DFT results

[SevenNet-0 (machine-learned potential)] tetragonal IrRb2Cl2Br4 (I4/mmm): volume = 33.2 Å³ per atom
[PET-MAD-S 1.6 (machine-learned potential)] Ruddlesden–Popper Nb2SrLi2O7 (I4/mmm), -0.5% (001) biaxial strain: volume = 11.7 Å³ per atom [experiment: unstrained Nb2SrLi2O7 (I4/mmm): volume = 11.76 Å³/atom (diffraction)]
[GGA-PBEsol] monoclinic Sc2Y3SiTe5 (C2/m), +1.6% (010) biaxial strain: volume = 29.2 Å³ per atom
[MACE-MPA-0 (machine-learned potential)] trigonal Pb5Si10C (P3m1): volume = 24.8 Å³ per atom
[PET-OMat-S (machine-learned potential)] Cu2CdSnSe4 (Pmm2): volume = 25.5 Å³ per atom [experiment: Cu2CdSnSe4 (I-42m): volume = 24.26 Å³/atom (diffraction)]
[MACE-MPA-0 (machine-learned potential)] tetragonal Sc-Ni-Ga compound Sc2Ni9Ga (P4/mmm), -1.2% (001) biaxial strain: volume = 12.2 Å³ per atom
[GGA-PBEsol] RbKMg2BiSb (C2): volume = 33.3 Å³ per atom
[r²SCAN+rVV10] monoclinic PdS2O5 (C2/c): volume = 14.0 Å³ per atom
[GGA-PBEsol] trigonal Hg2PbSe2Te (P3m1): volume = 26.0 Å³ per atom
[GGA-PBEsol] monoclinic Co-Ir-Pt-Al compound CoIrPt4Al8 (C2/m), -1.6% (010) biaxial strain: volume = 14.5 Å³ per atom
[r²SCAN] NiAuSn8 (C222): volume = 24.1 Å³ per atom
[r²SCAN] monoclinic Mg-Ni-Ga compound Mg2Ni2Ga3 (C2/m): volume = 15.2 Å³ per atom
[MACE-MPA-0 (machine-learned potential)] LuTi2FeN (P4/mmm), at 3 GPa: volume = 15.1 Å³ per atom
[r²SCAN] monoclinic barium strontium oxide (BaSrO4) (C2/m), under 12 GPa: volume = 13.8 Å³ per atom
[GGA-PBEsol] NbZn2In (P4/mmm): volume = 16.3 Å³ per atom
[r²SCAN] orthorhombic Co-Pt-Ni-Ta compound CoPt3Ni2Ta3 (Imm2): volume = 15.3 Å³ per atom
[PET-OMat-S (machine-learned potential)] rhombohedral InB4N2As3 (R3m): volume = 13.1 Å³ per atom
[GGA-PBEsol] monoclinic Mn-Au-Pd compound Mn2Au4Pd3 (C2/m) (remark: not the ground state): volume = 15.5 Å³ per atom
[r²SCAN+SOC] tetragonal Zn-Y-Pd compound ZnY2Pd3 (P4/mmm): volume = 19.0 Å³ per atom
[r²SCAN] Ba3Sr5Ti8O24 (P4/mmm), +3% biaxial strain in the (110) plane: volume = 12.9 Å³ per atom
[SCAN] ilmenite-type VCuO3 (R-3): volume = 9.8 Å³ per atom
[r²SCAN] tetragonal Al-Co compound Al4Co5 (I4/mmm): volume = 12.0 Å³ per atom
[r²SCAN] monoclinic Ni-Ag-Cu-Sn compound Ni3Ag2CuSn2 (Pm): volume = 14.8 Å³ per atom
[r²SCAN] orthorhombic La3CP (Cmcm): volume = 24.8 Å³ per atom